Calculated properties

rhombohedral ZrV2N3 (space group R32); MACE-MPA-0 (machine-learned potential); elastic constant C44: 99.03 GPa; Poisson's ratio (Hill average): 0.283; longitudinal speed of sound in a polycrystal: 7.679 km/s; transverse speed of sound in a polycrystal: 4.224 km/s; elastic Debye temperature: 654.8 K
monoclinic Sr2Ca4TeSe4S (space group C2); PET-MAD-S 1.6 (machine-learned potential); transverse speed of sound in a polycrystal: 2.817 km/s; elastic Debye temperature: 305.2 K
cubic NaKTe (space group F-43m); PET-MAD-S 1.6 (machine-learned potential); shear modulus (Hill average): 6.49 GPa; Young's modulus (Hill average): 17.22 GPa; elastic constant C11: 28.37 GPa; elastic constant C12: 10.61 GPa; elastic constant C44: 5.26 GPa; Poisson's ratio (Hill average): 0.326
4H-SnS2 (space group P6_3mc); rVV10; calculated smallest direct gap: 1.196 eV; vs expt.: SnS2 (P-3m1): smallest direct gap = 2.88 eV (optical measurement)
Hf3SnO8 (space group C2/m); GGA-PBEsol (remark: without LO-TO splitting); highest zone-center phonon: 772 cm⁻¹
MgGeP2 (space group I-42d); r²SCAN+D3(BJ)-ATM; volume: 21.8 Å³ per atom
rhombohedral Na3SbTe3 (space group R3m); MACE-MPA-0 (machine-learned potential) (remark: doubtful: it relaxed to a cell whose proportions differ from the given one's by over 8%); lowest optical phonon at the zone centre (negative if imaginary): 46.74 cm⁻¹
orthorhombic Ba2SiO4 (space group Fddd); r²SCAN; formation energy: -3.17 eV per atom; vs expt.: Ba2SiO4 (Pnma): formation enthalpy = -2287.8 kJ/mol (298 K)
tetragonal In4GaAl3As8 (space group P-4m2); PET-OMat-S (machine-learned potential); shear modulus (Hill average): 30.74 GPa; Young's modulus (Hill average): 77.85 GPa; elastic constant C11: 104.0 GPa; elastic constant C12: 21.76 GPa; elastic constant C13: 41.56 GPa; elastic constant C33: 82.06 GPa
monoclinic Cu4Fe2SiGeS8 (space group Pm); r²SCAN+rVV10 (remark: doubtful); electron effective mass: 1.57 electron masses
rhombohedral AlBP2 (space group R3m), +2% [0001] uniaxial strain, lateral dimensions fixed; PET-OMat-S (machine-learned potential) (remark: without LO-TO splitting); highest zone-center phonon: 674 cm⁻¹
orthorhombic In2Ga2N3As (space group Pmm2), ε_biax = +1.2% in the (010) plane; GGA-PBEsol (remark: without LO-TO splitting); highest zone-center phonon: 536 cm⁻¹
rhombohedral Cs4HgP2 (space group R-3m); PBEsol+D3(BJ); formation energy: -0.49 eV per atom
hexagonal Co4PtNi (space group P6/mmm), under 9 GPa; r²SCAN+rVV10; volume: 11.2 Å³ per atom
Fe2MnCo5Al4 (space group I4/mmm); r²SCAN+rVV10; magnetic moment: 1.24 μB per atom
SrNiMn2 (space group R3m); PET-OMat-S (machine-learned potential) (remark: not the ground state); formation energy: 0.28 eV per atom